ZnP2O6 (Cc): calculated and measured properties

### Volume
| source | value | notes |
|---|---|---|
| DFT (PBEsol) | 13.44 Å³/atom | calculated |
| HSE06 hybrid DFT | 13.81 Å³/atom | calculated |
| PET-OMat-S (machine-learned potential) | 14.11 Å³/atom | calculated |
| r2SCAN meta-GGA | 13.25 Å³/atom | calculated |
| CHGNet 0.3.0 (machine-learned potential) | 14.03 Å³/atom | calculated |
| r²SCAN+rVV10 | 12.8 Å³/atom | calculated |
| PET-OMAD-S+D3(BJ) (machine-learned potential) | 12.89 Å³/atom | calculated |
| measured | 13.17 Å³/atom | 293 K, diffraction |